Calculated properties

- ordered W$_{0.5}$Mo$_{0.5}$N (C2/m, #12): PET-MAD-S 1.6 (machine-learned potential) bulk modulus 324 GPa
- cubic Cs₂NaAlCl₆ (Fm3̄m, #225): PBEsol bulk modulus 24 GPa
- CdS (P6$_{3}$mc, #186), on the lattice of CdSe: MACE-MPA-0 (machine-learned potential) bulk modulus 25 GPa; vs experiment: unstrained CdS (P63mc): bulk modulus = 62 GPa
- rutile-type SiO$_{2}$: rigid-ion Morse (force field) bulk modulus 297 GPa; vs experiment: bulk modulus = 314 GPa (stishovite, isothermal)
- TiWCo4 (F-43m): MACE-MPA-0 (machine-learned potential) bulk modulus 209 GPa
- AgCo (P-6m2): PET-OMat-S (machine-learned potential) bulk modulus 125 GPa
- AlN: PBEsol bulk modulus 202 GPa; vs experiment: bulk modulus = 210 GPa (wurtzite, 300 K, adiabatic, derived from single-crystal stiffnesses)
- TaMo$_{3}$C$_{4}$ (Pm$\bar{3}$m, #221): AM05 bulk modulus 360 GPa
- TiSSe (P3m1, #156), on the lattice of ZrSSe: PBE+D3(BJ) bulk modulus 14 GPa
- ordered Cd$_{0.75}$Zn$_{0.25}$Se (P$\bar{4}$3m, #215): CHGNet 0.3.0 (machine-learned potential) bulk modulus 47 GPa
- rock-salt CaO (Fm-3m): PBEsol bulk modulus 116 GPa; vs experiment: bulk modulus = 111 GPa (halite, static compression)
- ordered PbS$_{0.25}$Se$_{0.75}$ (Pmmm, #47): MACE-MPA-0 (machine-learned potential) bulk modulus 45 GPa
- Nb$_{3}$AlN$_{4}$ (Pm$\bar{3}$m, #221): PBE bulk modulus 276 GPa
- Sc$_{5}$AlN$_{6}$ (R32, #155): PET-OMAD-S (machine-learned potential) bulk modulus 167 GPa
- NbP (I41md): PBEsol bulk modulus 202 GPa; vs experiment: bulk modulus = 207 GPa (synchrotron XRD in a diamond anvil cell)
- ordered In$_{0.5}$Al$_{0.5}$P$_{0.25}$As$_{0.75}$ (Pmm2, #25): PBEsol bulk modulus 67 GPa